DFT results

[PBEsol] Zr2TiPt3GeSi2 [Imm2], +1.5% shear strain between [010] and [001] (remark: without LO-TO splitting): highest-frequency Γ mode without LO–TO splitting = 337 cm-1
[PBEsol] ScRhH6 [R-3m] (remark: without LO-TO splitting): highest-frequency Γ mode without LO–TO splitting = 1995 cm-1
[r2SCAN] AuCs3Br2 [I4/mmm], same cell size and shape as Cs3AuI2 (remark: without LO-TO splitting): highest-frequency Γ mode without LO–TO splitting = 65 cm-1
[PBEsol] ZnSiF6 [Fm-3m] (remark: without LO-TO splitting): highest-frequency Γ mode without LO–TO splitting = 719 cm-1
[SevenNet-l3i5 (machine-learned potential)] IrNb5 [Cmmm] (remark: without LO-TO splitting): highest-frequency Γ mode without LO–TO splitting = 196 cm-1
[PBEsol] PdF3 [R-3c] (remark: without LO-TO splitting): highest-frequency Γ mode without LO–TO splitting = 528 cm-1
[PBEsol] Ga4InBSb6 [P3m1] (remark: without LO-TO splitting): highest-frequency Γ mode without LO–TO splitting = 540 cm-1
[r²SCAN+D3(BJ)] O1-NiO2 [P-3m1], +1.2% shear strain between [1-100] and [0001] (remark: without LO-TO splitting): highest-frequency Γ mode without LO–TO splitting = 683 cm-1
[LDA] Sr2Se3 [I41md], at p = 4 GPa (remark: without LO-TO splitting): highest-frequency Γ mode without LO–TO splitting = 220 cm-1
[vdW-DF] TaCu [P-6m2] (remark: without LO-TO splitting): highest-frequency Γ mode without LO–TO splitting = 191 cm-1
[PBEsol] InSrF6 [Fm-3m], same cell size and shape as CaInF6 (remark: without LO-TO splitting): highest-frequency Γ mode without LO–TO splitting = 575 cm-1
[r²SCAN+D3(BJ)] InSnRbBr4Cl2 [C2], (001) biaxial strain, ε = -2.4% (remark: without LO-TO splitting): highest-frequency Γ mode without LO–TO splitting = 245 cm-1
[PBEsol] ZnS [P3m1], (0001) biaxial strain, ε = +0.8% (remark: without LO-TO splitting): highest-frequency Γ mode without LO–TO splitting = 335 cm-1 [lab value: unstrained ZnS (F-43m): highest zone-centre phonon = 277.5 cm⁻¹ (16 K, Raman scattering)]
[r2SCAN] AuKCsP [P21/m], at p = 2 GPa (remark: without LO-TO splitting): highest-frequency Γ mode without LO–TO splitting = 325 cm-1
[r2SCAN] TiAg2Li2Se4 [C222] (remark: without LO-TO splitting): highest-frequency Γ mode without LO–TO splitting = 335 cm-1
[PET-OMAD-S (machine-learned potential)] Cd2Be2SSe3 [P3m1] (remark: without LO-TO splitting): highest-frequency Γ mode without LO–TO splitting = 587 cm-1